First-principles data

DFT (PBEsol) gives ordered Cd0.5Zn0.5S0.5Se0.5 [R3m, #160] a V/N of 23.4 A^3/atom. PBE+D3(BJ) gives InSbSeTe2 [R3m, #160] a V/N of 29.2 A^3/atom. r2SCAN+D3(BJ) gives CdCl2-type CdBr2 a V/N of 29.0 A^3/atom. MACE-MPA-0 (machine-learned potential) gives LiSr3SbO6 [R-3c] a V/N of 14.6 A^3/atom. PET-OMat-S (machine-learned potential) predicts that CoCu3 [Fm-3m, #225] has a V/N of 11.6 A^3/atom. r2SCAN meta-GGA gives SnS2 [Fdd2, #43] a V/N of 28.9 A^3/atom. r2SCAN meta-GGA predicts that WSiGe [Pmmn, #59] has a V/N of 14.2 A^3/atom. r2SCAN meta-GGA predicts that delta-HfN has a V/N of 11.5 A^3/atom. Measurements on it find a volume of 11.53 Å³/atom (diffraction). DFT (PBEsol) predicts that SnSi5GeC5 [Pm] has a V/N of 12.6 A^3/atom. DFT (PBE) predicts that L12 Pd3Pt has a V/N of 15.3 A^3/atom. SevenNet-0+D3(BJ) (machine-learned potential) predicts that ScInAl2O6 [R3, #146] has a V/N of 10.1 A^3/atom. SevenNet-l3i5 (machine-learned potential) gives ordered Sn0.5Si0.5O2 [I4_1md, #109] a V/N of 10.3 A^3/atom. SevenNet-l3i5 (machine-learned potential) gives NiIr3 [Pm-3m] a V/N of 13.6 A^3/atom. DFT (PBEsol) predicts that Ti3Ni [Pm-3m, #221] has a V/N of 14.6 A^3/atom. MACE-MPA-0 (machine-learned potential) gives ordered Al0.75In0.25P0.75As0.25 [Amm2, #38] a V/N of 22.6 A^3/atom. PET-OMat-S (machine-learned potential) predicts that Fe2Co4Ni [C2/m, #12] has a V/N of 11.1 A^3/atom. DFT (PBE) gives ordered In2S2.5Se0.5 [C2, #5] a V/N of 23.5 A^3/atom. PET-MAD-S 1.6+D3(BJ) (machine-learned potential) predicts that rhombohedral SbI3 has a V/N of 40.8 A^3/atom. Experimentally, it has a volume of 42.20 Å³/atom (diffraction). DFT (PBEsol) predicts that ordered Hg0.75Zn0.25Se0.5Te0.5 [Pm, #6] has a V/N of 30.0 A^3/atom. DFT (PBE) gives MnFeSe2 [P-3m1, #164] a V/N of 16.6 A^3/atom. MACE-MPA-0 (machine-learned potential) gives PtAuIn4 [R-3m, #166] a V/N of 23.7 A^3/atom. DFT-LDA predicts that α-Al2O3 [R-3c, #167] has a V/N of 8.3 A^3/atom. Measurements on it find a volume of 8.49 Å³/atom (diffraction). PET-OMat-S (machine-learned potential) gives ReFe3 [P6_3/mmc, #194] a V/N of 11.5 A^3/atom. PBE+D3(BJ)+U gives ordered LiZn0.5Cd0.5As [P-4m2, #115] a V/N of 18.2 A^3/atom. DFT (PBE) predicts that Fe7Co5Ni2 [Cmmm, #65] has a V/N of 11.5 A^3/atom. MACE-MPA-0 (machine-learned potential) gives CoB [Pnma, #62] a V/N of 7.8 A^3/atom. In experiments on CoB (Pnma), the volume is 7.86 Å³/atom (diffraction). DFT (PBEsol) predicts that GeHfSiN4 [P21/m] has a V/N of 12.8 A^3/atom. MACE-MPA-0 (machine-learned potential) predicts that ordered Sn0.5Ge0.5Se0.5Te0.5 [Cm, #8] has a V/N of 28.6 A^3/atom. DFT (PBEsol) predicts that hcp Rh [P63/mmc] has a V/N of 13.6 A^3/atom. Experimentally, Rh (Fm-3m) has a volume of 13.75 Å³/atom (diffraction). r2SCAN meta-GGA gives ordered Sn0.25Si0.75C [Cm, #8] a V/N of 12.0 A^3/atom. DFT (PBEsol) gives YInAlGaO6 [R3] a V/N of 10.7 A^3/atom. SevenNet-0 (machine-learned potential) gives In2GaAlO6 [Cm] a V/N of 12.3 A^3/atom.